Q: What does PBE+D3(BJ) give for HfSn₃S₈ (hafnium tin sulfide) in No. 10?
A: The cell length a is 6.353 Å, the b-axis length is 3.644 Å, the length of lattice vector c is 11.61 Å, the density is 4.888 g cm⁻³, the average distance from each atom to its closest neighbor is 2.564 Å and the conventional-cell β is 90.82 deg.

Q: What does GGA-PBE give for K2TaNbO6 in P4mm?
A: The cell length a is 4.012 Å, the length of lattice vector c is 8.218 Å, the density is 5.625 g cm⁻³ and the average distance from each atom to its closest neighbor is 2.119 Å.

Task: estimate the r²SCAN result for Ga₄C (gallium carbide) in No. 215.
Answer: cell length a 4.296 Å, density 6.092 g cm⁻³, average distance from each atom to its closest neighbor 2.044 Å, minimum distance from Ga to its nearest neighbors 2.044 Å and longest Ga–X distance (X = first-shell neighbor) 2.044 Å

Q: What does r²SCAN give for CNTi₂ in No. 166?
A: The cell length a is 3.026 Å, the length of lattice vector c is 14.88 Å, the density is 5.139 g cm⁻³, the average distance from each atom to its closest neighbor is 2.139 Å, the minimum distance from Ti to its nearest neighbors is 2.135 Å and the longest Ti–X distance (X = first-shell neighbor) is 2.150 Å.

Task: estimate the GGA-PBEsol result for HfMoNi intermetallic in No. 74 (-1% biaxial strain parallel to (001)).
Answer: cell length a 4.889 Å, b-axis length 4.983 Å, length of lattice vector c 7.567 Å, density 12.00 g cm⁻³, average distance from each atom to its closest neighbor 2.609 Å and minimum distance from Mo to its nearest neighbors 2.444 Å

Task: estimate the r²SCAN result for orthorhombic CsPbBr3 in Pnma.
Answer: cell length a 9.847 Å, b-axis length 4.610 Å, length of lattice vector c 16.95 Å, density 5.007 g cm⁻³, average distance from each atom to its closest neighbor 3.117 Å and minimum distance from Pb to its nearest neighbors 2.867 Å
When it is measured, a = 8.206, b = 8.258, c = 11.757 Å (orthorhombic perovskite, 300 K, Pbnm setting, powder XRD, on the paper's own axes) and the density is 4.87 g/cm³ (orthorhombic, 300 K).

Q: What does r²SCAN give for Heusler Ag₂InLi (uniaxially strained by +2% along [111])?
A: The cell length a is 6.598 Å, the density is 7.807 g cm⁻³, the average distance from each atom to its closest neighbor is 2.838 Å, the minimum distance from Li to its nearest neighbors is 2.834 Å, the longest Li–X distance (X = first-shell neighbor) is 2.927 Å and the strain averaged over the two transverse directions is -0.380 %.
In experiments on unstrained Ag2InLi (Fm-3m), a = 6.57 Å (290 K, X-ray powder diffraction).

Q: What does GGA-PBEsol give for ordered CuCl₀.₅I₀.₅ in No. 156?
A: The cell length a is 3.989 Å, the length of lattice vector c is 6.509 Å, the density is 5.358 g cm⁻³ and the average distance from each atom to its closest neighbor is 2.365 Å.

Task: estimate the GGA-PBEsol result for a sheet of TiNI.
Answer: cell length a 3.494 Å, b-axis length 3.942 Å, average distance from each atom to its closest neighbor 2.269 Å, vertical distance between the top and bottom atoms 5.738 Å, minimum distance from N to its nearest neighbors 2.001 Å and longest N–X distance (X = first-shell neighbor) 2.016 Å

Task: estimate the rev-vdW-DF2 result for Ge₄SSnTe₄ in No. 160.
Answer: cell length a 4.192 Å, length of lattice vector c 53.47 Å, density 5.827 g cm⁻³, average distance from each atom to its closest neighbor 2.825 Å, minimum distance from Te to its nearest neighbors 2.842 Å and longest Te–X distance (X = first-shell neighbor) 3.217 Å

Task: estimate the GGA-PBEsol result for MgCdSn₂P₄ (magnesium cadmium tin phosphide) in No. 82.
Answer: cell length a 5.890 Å, length of lattice vector c 11.50 Å, density 4.145 g cm⁻³ and average distance from each atom to its closest neighbor 2.524 Å

Q: What does r²SCAN give for HfTi6N7 in I4/mmm (-2% biaxial strain in the (001) plane)?
A: The cell length a is 2.974 Å, the length of lattice vector c is 30.32 Å, the density is 6.983 g cm⁻³, the average distance from each atom to its closest neighbor is 2.097 Å, the minimum distance from Hf to its nearest neighbors is 2.103 Å and the longest Hf–X distance (X = first-shell neighbor) is 2.227 Å.

Q: What does DFT-LDA give for Al₃AsSb₂ in No. 44 (+2.4% biaxial strain parallel to (001))?
A: The cell length a is 4.325 Å, the b-axis length is 12.96 Å, the length of lattice vector c is 5.805 Å, the density is 4.077 g cm⁻³, the average distance from each atom to its closest neighbor is 2.539 Å and the minimum distance from Sb to its nearest neighbors is 2.652 Å.

Q: What does GGA-PBE give for GeSiN2O in Cm (+3% uniaxial strain along [010])?
A: The cell length a is 5.615 Å, the b-axis length is 9.442 Å, the length of lattice vector c is 5.014 Å, the density is 3.617 g cm⁻³, the average distance from each atom to its closest neighbor is 1.730 Å and the minimum distance from Si to its nearest neighbors is 1.662 Å.

Task: estimate the PBE+U result for Sr₃Ni₂O₅ (strontium nickel oxide) in No. 8.
Answer: cell length a 21.63 Å, b-axis length 3.911 Å, length of lattice vector c 3.517 Å and conventional-cell β 99.40 deg

Q: What does GGA-PBE give for InS (indium sulfide) in No. 140 (uniaxially strained by +1.5% along [001])?
A: The cell length a is 7.913 Å, the length of lattice vector c is 6.772 Å, the density is 4.601 g cm⁻³, the average distance from each atom to its closest neighbor is 2.736 Å, the minimum distance from S to its nearest neighbors is 2.519 Å and the longest S–X distance (X = first-shell neighbor) is 2.519 Å.
Experimentally, unstrained InS (orthorhombic, Pnnm) has a density of 5.2 g/cm³ (298 K).

Task: estimate the GGA-PBEsol result for TiVO₄ (titanium vanadium oxide) in No. 31 (+1% biaxial strain parallel to (001)).
Answer: cell length a 2.903 Å, b-axis length 9.262 Å, length of lattice vector c 4.511 Å, density 4.458 g cm⁻³, average distance from each atom to its closest neighbor 1.903 Å and minimum distance from Ti to its nearest neighbors 1.921 Å

Q: What does GGA-PBE give for MnFe₂Co intermetallic in No. 10?
A: The cell length a is 2.460 Å, the b-axis length is 4.001 Å, the length of lattice vector c is 4.702 Å, the density is 8.225 g cm⁻³, the average distance from each atom to its closest neighbor is 2.443 Å and the conventional-cell β is 100.2 deg.

Q: What does GGA-PBE give for CdI2-type PdTe₂?
A: The cell length a is 4.092 Å, the length of lattice vector c is 5.196 Å, the density is 7.971 g cm⁻³, the average distance from each atom to its closest neighbor is 2.729 Å, the minimum distance from Pd to its nearest neighbors is 2.729 Å and the longest Pd–X distance (X = first-shell neighbor) is 2.729 Å.
In the lab, PdTe2 (P-3m1) shows a = 4.03, c = 5.12 Å and a density of 8.29 g/cm³ (CdI2 type, polycrystal).

Task: estimate the PBE+D3(BJ) result for SbVBr8 in P2 (-3% biaxial strain in the (010) plane).
Answer: cell length a 6.230 Å, b-axis length 7.851 Å, length of lattice vector c 6.366 Å, density 4.567 g cm⁻³, average distance from each atom to its closest neighbor 2.476 Å and minimum distance from V to its nearest neighbors 2.318 Å

Q: What does GGA-PBE give for Ni2AuSn in P4/mmm (+3.6% biaxial strain in the (001) plane)?
A: The cell length a is 4.284 Å, the length of lattice vector c is 3.300 Å, the density is 11.87 g cm⁻³, the average distance from each atom to its closest neighbor is 2.704 Å, the minimum distance from Au to its nearest neighbors is 2.704 Å and the longest Au–X distance (X = first-shell neighbor) is 3.029 Å.

Q: What does GGA-PBE give for TiCoGa5 in P4/mmm (+1% uniaxial strain along [001])?
A: The cell length a is 4.066 Å, the length of lattice vector c is 6.569 Å, the density is 6.962 g cm⁻³, the average distance from each atom to its closest neighbor is 2.542 Å, the minimum distance from Ga to its nearest neighbors is 2.431 Å and the longest Ga–X distance (X = first-shell neighbor) is 2.875 Å.

Task: estimate the GGA-PBEsol result for RbS₂Se₂TlYb₂ in No. 160.
Answer: cell length a 4.040 Å, length of lattice vector c 44.62 Å, density 6.777 g cm⁻³, average distance from each atom to its closest neighbor 2.867 Å, minimum distance from Tl to its nearest neighbors 3.097 Å and longest Tl–X distance (X = first-shell neighbor) 3.117 Å

Task: estimate the GGA-PBEsol result for BMg₂O₆V in No. 146.
Answer: cell length a 4.809 Å, length of lattice vector c 14.23 Å, density 3.608 g cm⁻³ and average distance from each atom to its closest neighbor 1.647 Å

Task: estimate the GGA-PBE result for Zr₁₀NiSnSb₄ (zirconium nickel tin antimonide) in No. 97.
Answer: cell length a 11.18 Å and length of lattice vector c 5.540 Å

Q: What does GGA-PBE give for ZrTi₂MoSi₈ (zirconium titanium molybdenum silicide) in No. 21 (uniaxially strained by -1.2% along [001])?
A: The cell length a is 8.379 Å, the b-axis length is 8.696 Å, the length of lattice vector c is 4.784 Å, the density is 4.836 g cm⁻³, the average distance from each atom to its closest neighbor is 2.550 Å and the minimum distance from Zr to its nearest neighbors is 2.655 Å.

Q: What does GGA-PBE give for ScNbGe₂ (scandium niobium germanide) in No. 31?
A: The cell length a is 3.802 Å, the b-axis length is 7.067 Å, the length of lattice vector c is 5.292 Å, the density is 6.613 g cm⁻³, the average distance from each atom to its closest neighbor is 2.641 Å and the minimum distance from Sc to its nearest neighbors is 2.691 Å.

Task: estimate the r²SCAN result for Au₃CuSn₄ intermetallic in No. 10.
Answer: cell length a 5.456 Å, b-axis length 4.322 Å, length of lattice vector c 7.442 Å, density 10.69 g cm⁻³, average distance from each atom to its closest neighbor 2.744 Å and conventional-cell β 90.34 deg

Task: estimate the GGA-PBEsol result for Sn7Si in Cm (+1.5% biaxial strain in the (001) plane).
Answer: cell length a 17.01 Å, b-axis length 4.580 Å, length of lattice vector c 7.780 Å, density 5.353 g cm⁻³, average distance from each atom to its closest neighbor 2.732 Å and minimum distance from Si to its nearest neighbors 2.652 Å

Task: estimate the GGA-PBE result for TbSm₂Ni₁₂Zn₃ intermetallic in No. 191.
Answer: cell length a 8.602 Å and length of lattice vector c 4.004 Å

Q: What does DFT-LDA give for ordered W₀.₂₅Mo₀.₇₅N in No. 187 (uniaxially strained by +1% along [1-100])?
A: The cell length a is 2.845 Å, the length of lattice vector c is 11.26 Å, the density is 11.17 g cm⁻³, the average distance from each atom to its closest neighbor is 2.135 Å, the minimum distance from W to its nearest neighbors is 2.117 Å and the longest W–X distance (X = first-shell neighbor) is 2.125 Å.

Task: estimate the r2SCAN+D3(BJ) result for InSbSe₃ in No. 160.
Answer: cell length a 4.001 Å, length of lattice vector c 28.41 Å, density 5.989 g cm⁻³, average distance from each atom to its closest neighbor 2.755 Å, minimum distance from In to its nearest neighbors 2.665 Å and longest In–X distance (X = first-shell neighbor) 2.911 Å
Experiment gives InSbSe3 (α, orthorhombic) a density of 6.16 g/cm³.